compound	symmetry	method	remark	result	observed
Ag1 Co1 F3	R-3	r²SCAN+U	the magnetic order is undecided	largest local moment 2.63 μ_B; volume magnetization μ_0M 0.50 T; E(lowest non-FM order) − E(FM) 0.0 meV per magnetic atom	-
Ba2 Fe1 O6 Ru1	P63mc	DFT-r2SCAN	-	largest local moment 3.68 μ_B; volume magnetization μ_0M 0.17 T; E(lowest non-FM order) − E(FM) -133.8 meV per magnetic atom	-
lithium manganese(II) phosphate	Cmcm	DFT-PBE	-	largest local moment 4.12 μ_B; volume magnetization μ_0M 0.00 T; E(lowest non-FM order) − E(FM) -42 meV per magnetic atom	LiMnPO4 (Pnma): ordered moment = 4.29 μB (for Mn)
C1 Cl2 Cr2	P63/mmc	r²SCAN+rVV10	the magnetic order is undecided	largest local moment 2.33 μ_B; volume magnetization μ_0M 0.00 T	-
WMnGa4	P6422	DFT-r2SCAN	-	largest local moment 3.38 μ_B; volume magnetization μ_0M 0.39 T; magnitude of the spin polarization at the Fermi level 75 %; E(lowest non-FM order) − E(FM) 19 meV per magnetic atom	-
Al3CrO6	Cmc21	r²SCAN+U	-	largest local moment 2.37 μ_B; volume magnetization μ_0M 0.00 T; E(lowest non-FM order) − E(FM) -24 meV per magnetic atom	-
Ba1 O6 Os2	Fm-3m	DFT-r2SCAN	-	largest local moment 0.95 μ_B; volume magnetization μ_0M 0.00 T	-
Cr1 Mn1 Na3 S5	C2/m	DFT-PBE	-	largest local moment 2.88 μ_B; volume magnetization μ_0M 0.00 T; E(lowest non-FM order) − E(FM) -7 meV per magnetic atom	-
Br7 Mn1 W1 Zn1	C2/m	r²SCAN+U+rVV10	the magnetic order is undecided	largest local moment 4.54 μ_B; volume magnetization μ_0M 0.20 T; E(lowest non-FM order) − E(FM) -135.7 meV per magnetic atom	-
H1 Sb1 Zr3	P63/mmc	DFT-r2SCAN	-	largest local moment 0.06 μ_B; volume magnetization μ_0M 0.07 T; magnitude of the spin polarization at the Fermi level 3 %	-
manganese fluosilicate	Pnn2	r²SCAN+U	the magnetic order is undecided	largest local moment 4.25 μ_B; volume magnetization μ_0M 0.60 T; E(lowest non-FM order) − E(FM) 0.0 meV per magnetic atom	-
Cu2 Ni1 O4 Ti1	P2/m	r²SCAN+U	-	largest local moment 1.67 μ_B; volume magnetization μ_0M 0.00 T; E(lowest non-FM order) − E(FM) -4 meV per magnetic atom	-
Br4 Cd1 Fe1	R-3m	r²SCAN+rVV10	-	largest local moment 3.58 μ_B; volume magnetization μ_0M 0.00 T	-
Cu7 O8	P2/m	DFT-r2SCAN	the magnetic order is undecided	largest local moment 0.62 μ_B; volume magnetization μ_0M 0.16 T; magnitude of the spin polarization at the Fermi level 34 %	-
Ba2CrWO6	I4/mmm	r²SCAN+U	-	largest local moment 3.03 μ_B; volume magnetization μ_0M 0.00 T; E(lowest non-FM order) − E(FM) -22 meV per magnetic atom	-
Ca2MnSbO6	P21/c	DFT-PBE	-	largest local moment 3.09 μ_B; volume magnetization μ_0M 0.00 T; magnitude of the spin polarization at the Fermi level 0.0 %; E(lowest non-FM order) − E(FM) -14.3 meV per magnetic atom	-